crystal; symmetry; case; functional; result; experiment
rhombohedral GaIn6P3As4; R3m; -; PET-OMat-S (machine-learned potential); softest optical mode frequency at q = 0 (negative if unstable) 26.84 cm⁻¹; -
Cd2HgSeTe2; Cm; +1.12% shear strain between [001] and [010]; DFT-HSE06; softest optical mode frequency at q = 0 (negative if unstable) 30.07 cm⁻¹; -
L10 CoPt; P4/mmm; -; DFT-r2SCAN; magnetic moment per atom 1.22 μ_B/atom; net moment 1.2 μB/atom
monoclinic AlY2ScO6; C2/m; -; DFT-HSE06; computed band-gap energy 5.89 eV; -
trigonal Pd2Ni3Co; P3m1; at the lattice parameters of CoNi3Cu2; DFT-r2SCAN; computed band-gap energy 0.00 eV; -
orthorhombic Ta2Ti2SeS; Imma; -; r2SCAN+D3(BJ); mean atomic volume 17.5 Å^3/atom; -
tetragonal Cd4AsPAt2; I-4; -; DFT-r2SCAN; "direction-averaged hole mass m_h (harmonic mean) 0.204 m₀; highest Gamma-point phonon wavenumber of the calculated cell 343.1 cm⁻¹; mixing energy relative to Cd2PAt and Cd2AsAt in the I-42d structure 0.663 meV atom⁻¹"; -
hexagonal GaHf2N; P63/mmc; -; DFT-r2SCAN; E_form -1.22 eV per atom; -